DFT results

| Formula | Symmetry | Case | Functional | Remark | Result | measured |
|---|---|---|---|---|---|---|
| scandium(III) selenide | C2/c, #15 | Ti-on-Sc substitution (site 1 of 2), on 1 of 12 sublattice sites | r²SCAN | - | lattice constant a 6.696 Å; lattice constant b 11.49 Å; lattice constant c 6.611 Å; mean distance from the doped site to its 6 nearest neighbours 2.648 Å; change in volume per atom -1.050 % | - |
| Pt4Ag | C2/m, #12 | - | PET-OMAD-S (machine-learned potential) | - | volume 15.3 Å³/atom | - |
| CrRu2 | C2/m | - | PBEsol | without LO-TO splitting | highest zone-center phonon 283 cm-1 | - |
| Fe8Co2Pd4CuNi | I4/mmm, #139 | - | MACE-MPA-0 (machine-learned potential) | - | formation energy 0.02 eV/atom | - |
| NaIn2GaI4 | P2/m, #10 | neutral I antisite on the Na site, supercell size: 32 atoms | r²SCAN | doubtful: the moment doesn't fit the electron count, so bands are partly filled on this k-mesh | net spin moment of the cell 0.661 μB; largest spin moment on one atom 0.111 μB | - |
| FrCdP(101) | P4/nmm, #129 | 8.0 Å thick | N12-SX | - | calculated band gap 0.72 eV | - |
| Ta3Mn | Pm-3n, #223 | neutral Mn antisite on the Ta site, supercell size: 32 atoms | AM05 | - | density of states within about 0.4 eV of the Fermi level 1.042 states/eV per atom | - |
| Pb6S5 | C2/m, #12 | - | r²SCAN+rVV10+SOC | - | calculated gap between filled and empty levels 0.000 eV | - |
| Sr2CaWO6 | P21/c | S substituting for O (site 1 of 3), 1 in 24 | HSE06 | - | calculated widest gap near the Fermi level 3.814 eV; calculated gap between filled and empty levels 3.814 eV | undoped Sr2CaWO6 (P21/c): band gap 3.6 eV (powder, diffuse reflectance) |
| RuAsP | P2/m, #10 | Sn-on-As substitution, on 1 of 8 sublattice sites | OFR2 | doubtful: it includes the strain energy of another functional's geometry | substitution energy 1.69 eV | - |
| L10 AuCu | P4/mmm, #123 | Pt-on-Au substitution, on 1 of 16 sublattice sites | LDA | - | density of states within about 0.4 eV of the Fermi level 0.278 states/eV per atom | - |
| inverse spinel magnesium indium oxide | Imma, #74 | Ag-on-Mg substitution, on 1 of 4 sublattice sites | HSE06 | - | calculated gap between filled and empty levels 1.396 eV; net spin moment of the cell 1 μB; largest spin moment on one atom 0.517 μB | - |
| In3Al4N7 | Imm2, #44 | P-on-N substitution (next to 3 Al and 1 In), on 1 of 14 sublattice sites | r²SCAN | - | lattice constant a 3.324 Å; lattice constant b 23.69 Å; lattice constant c 4.638 Å; mean distance from the doped site to its 4 nearest neighbours 2.278 Å; change in volume per atom 5.147 % | - |
| SrCaNI(11-20) | R-3m, #166 | 5.8 Å thick | HSE06 | - | ionization potential 3.44 eV | - |
| Y6InTe5 | C2/m, #12 | neutral Y vacancy (site 1 of 2), supercell size: 36 atoms | r²SCAN+SOC | - | density of states within about 0.4 eV of the Fermi level 0.357 states/eV per atom | - |
| Cu2FeSnS4 | I-42m | (100) surface, 13.5 Å film | PBEsol | not the ground state | density of states within about 0.2 eV of the Fermi level 0.494 states/eV per atom; spin polarisation near the Fermi level -11.64 %; largest spin moment on one atom 2.906 μB | - |
| Hf4Ru7Si6 | Im-3m | neutral Hf vacancy, 34-atom cell, from the pure elements | vdW-DF2 | - | formation energy 3.20 eV | - |
| Ga6AlN7 | Cm, #8 | neutral N vacancy (site 1 of 7), supercell size: 28 atoms, reference: pure elements | PBEsol | - | formation energy 3.69 eV | - |
| Ca7CuPt2O12 | C2, #5 | Bi-on-Pt substitution, on 1 of 4 sublattice sites | optPBE-vdW | - | net spin moment of the cell 1 μB; largest spin moment on one atom 0.524 μB | - |
| L12 PtCu3 | - | vanadium-on-Pt substitution, on 1 of 8 sublattice sites | HSE12s | - | density of states within about 0.4 eV of the Fermi level 0.215 states/eV per atom; spin polarisation near the Fermi level -4.38 %; largest spin moment on one atom 2.512 μB | - |
| Ba2AuSb | P4/mmm, #123 | Sr-on-Ba substitution, 25% Sr doping | HISS | - | density of states within about 0.4 eV of the Fermi level 0.274 states/eV per atom | - |
| CaPt7Bi2P2 | I4/mmm | - | r²SCAN | - | lattice constant a 3.986 Å; lattice constant c 29.38 Å | - |
| ScInAlN3 | C2/c | (010) surface, 14.0 Å film | TPSS | doubtful: it includes the strain energy of another functional's geometry | surface energy 2.16 J/m2 | - |
| GaAl5P6 | P31m, #157 | In-on-Al substitution (site 1 of 2), on 1 of 15 sublattice sites | B1WC | - | calculated widest gap near the Fermi level 2.477 eV; calculated gap between filled and empty levels 2.477 eV | - |
| ScAgZrS4 | Imma | O substituting for S (next to 1 Ag, 2 Sc and 1 Zr), 1 in 16 | HSE03 | - | calculated widest gap near the Fermi level 1.295 eV; calculated gap between filled and empty levels 1.295 eV | - |
| NiAu5(100) | C2/m, #12 | 8.7 Å thick | PBEsol | - | density of states within about 0.2 eV of the Fermi level 0.591 states/eV per atom | - |
| HfNb2B4 | Immm | neutral O interstitial, 35-atom cell | AM05 | - | density of states within about 0.4 eV of the Fermi level 0.197 states/eV per atom | - |
| Mg2Pd3Sn(10-10) | P-3m1, #164 | 3.9 Å thick | PBEsol | - | surface energy 1.27 J/m2 | - |
| NaLiSn2Br6 | R3, #146 | neutral Na antisite on the Sn site (site 1 of 2), supercell size: 30 atoms | HSE06 | doubtful | net spin moment of the cell 0.500 μB; largest spin moment on one atom 0.158 μB | - |
| K2HOBr(100) | P21/m, #11 | 19.0 Å thick | HSE06 | - | surface energy 0.19 J/m2 | - |
| Al2InGaN4 | Cm | - | r²SCAN | - | density 5.149 g/cm³; mean distance to the nearest neighbour 1.926 Å; lattice constant a 21.73 Å; lattice constant b 3.225 Å; lattice constant c 5.608 Å; β of the conventional cell 104.8 ° | - |
| Cs2LiFeCl6(110) | Fm-3m, #225 | 14.1 Å thick | HSE12s | not the ground state | largest spin moment on one atom 4.222 μB | - |